Simulation summary

* ZrRh₄Ga₃ (R3̄m), -1% equibiaxial strain in (0001): PET-MAD-S 1.6 (machine-learned potential) atomic volume 14.5 Å3/atom
* La₂Y₂O₄I₃Br (I4mm): OFR2 (remark: doubtful) hole effective mass (harmonic mean over directions) 0.733 m₀
* C3H6N10O3 (P1), at 6 GPa: r2SCAN+D3(BJ) theoretical minimum vertical band gap 1.627 eV
* SiMnSe4 (C2/m), +0.5% biaxial strain in the (100) plane: HSE12s theoretical bandgap 0.00 eV
* CoPt₇ (Fm3̄m): HISS (remark: doubtful) atomic volume 14.8 Å3/atom
* C₁₀H₃Br₂Cl₂IN₂ (P1), under an applied pressure of 1 GPa: r2SCAN+D3(BJ) atomic volume 15.4 Å3/atom; vs observed: C10H3Br2Cl2IN2 (P1) at ambient pressure: volume = 16.71 Å³/atom (110 K, diffraction)
* CuAs₂O₆ (P1̄), in the CuV₂O₆ lattice: PBEsol (remark: doubtful) hole effective mass (harmonic mean over directions) 2.909 m₀
* Y₂NiPdGa (Imm2): PET-OMat-S (machine-learned potential) Hill shear modulus 28.78 GPa, polycrystalline Young's modulus (Hill) 78.05 GPa, ν (Hill average) 0.356, longitudinal sound velocity vl (polycrystalline) 4.312 km s⁻¹, S-wave velocity of the polycrystalline material 2.039 km s⁻¹, elastic Debye temperature θD 252.5 K
* δ-AuSn (P63/mmc): r2SCAN atomic volume 23.0 Å3/atom; vs observed: volume = 22.35 Å³/atom (diffraction)
* Co₆Mg₃Al₂Si (Immm), under an applied pressure of 1.5 GPa: HSEsol atomic volume 11.3 Å3/atom
* LiSb₃O₄Br₂ (Amm2), -2% equibiaxial strain in (100): MACE-MPA-0 (machine-learned potential) atomic volume 17.7 Å3/atom
* K₂BaMnV₂O₈ (P3̄m1): HSE12 net spin moment 0.36 μB per atom